First-principles data

PET-OMat-S (machine-learned potential) run on calcite-type scandium borate (space group R-3c) finished: volume = 10.3 Å³/atom; vs measured: volume = 9.93 Å³/atom (diffraction)
DFT (PBE) run on tetragonal PbTiO3 (space group P4mm), -1.5% uniaxial strain along [110] finished: static dielectric constant = 31.1; vs measured: unstrained PbTiO3 (P4mm): static permittivity = 200 (ceramic, approximate)